DFT results

Compound  Symmetry  Case  Theory  Remark  Result  observed
trigonal lead zinc telluride Pb2ZnTe3  P-3m1, no. 164  -  PET-OMAD-S (machine-learned potential)  -  modulus of rigidity (Hill average) 12.22 GPa; E_VRH 33.61 GPa; c11 55.13 GPa; c12 41.63 GPa; c13 34.37 GPa; c33 76.18 GPa  -
zinc-blende beryllium sulfide  -  -  DFT (PBEsol)  -  mean atomic volume 14 Å³/atom  -
ZnO  F-43m  -1% biaxial strain in the (001) plane  DFT (r2SCAN)  -  electron effective mass m* 0.18 mₑ  unstrained ZnO (hexagonal, P63mc): electron mass = 0.27 m_e (300 K)
NaCl-type potassium bromide  -  at 3 GPa  PET-OMAD-S (machine-learned potential)  -  mean atomic volume 31 Å³/atom  KBr (Fm-3m) at ambient pressure: volume = 35.69 Å³/atom (diffraction)
cristobalite-type boron phosphate  I-4, no. 82  -  DFT (PBEsol)  -  c33 160.1 GPa; c44 62.08 GPa; Poisson's ratio from the Hill-averaged bulk and shear moduli 0.111; longitudinal acoustic velocity (polycrystalline average) 7.041 km/s; vt (polycrystal) 4.659 km/s; Debye temperature ΘD from the average sound velocity 689.8 K  -
cubic Mg3NF3  Pm-3m, no. 221  +2.4% biaxial strain in the (111) plane  GW (G0W0 from PBE)  -  calculated smallest valence-to-conduction band gap at the same k-point 5.960 eV  -
hexagonal yttrium oxysulfide  P-3m1, no. 164  -  DFT (PBEsol)  -  B0 128 GPa  -
B2 YZn  Pm-3m  +2% biaxial strain in the (001) plane, other dimensions held  DFT (PBEsol)  -  ⟨dNN⟩ 3.091 angstrom; min. Y–1NN distance 3.091 angstrom; maximum distance from Y to its first-shell neighbors 3.091 angstrom  -
8H-silicon carbide  P6_3mc, no. 186  started as P63mc (form 1)  DFT (PBEsol)  without LO-TO splitting  ω_max(Γ) 945 1/cm  SiC (3-layer polytype, F-43m): highest zone-centre phonon = 795 cm⁻¹ (Raman)
cubic YCd intermetallic  Pm-3m, no. 221  -  PET-OMAD-S (machine-learned potential)  -  modulus of rigidity (Hill average) 24.02 GPa; E_VRH 63.29 GPa; c11 72.76 GPa; c12 50.40 GPa; c44 39.82 GPa; Poisson's ratio from the Hill-averaged bulk and shear moduli 0.318  -
tetragonal barium peroxide  I4/mmm, no. 139  +2.4% biaxial strain in the (001) plane  PBE0@PBE  -  calculated smallest valence-to-conduction band gap at the same k-point 4.553 eV  -
rhombohedral In2SeS  R3m, no. 160  -  rev-vdW-DF2  -  B0 27 GPa  -
cristobalite-type boron arsenate  I-4, no. 82  at 6 GPa  PBE0@PBE  -  calculated E_gap 7.7 eV  -
hexagonal HfGeN2  P-6m2, no. 187  -  DFT (r2SCAN)  without LO-TO splitting  ω_max(Γ) 589 1/cm  -
trigonal AgCuSn2 intermetallic  P3m1, no. 156  -  DFT (PBEsol)  -  lowest zone-centre optic mode frequency (negative when imaginary) 32.00 1/cm  -
delafossite copper scandium oxide  R-3m, no. 166  -  PET-OMAD-S (machine-learned potential)  -  modulus of rigidity (Hill average) 31.97 GPa; E_VRH 89.24 GPa; c11 202.5 GPa; c12 77.65 GPa; c13 102.8 GPa; c33 378.9 GPa  -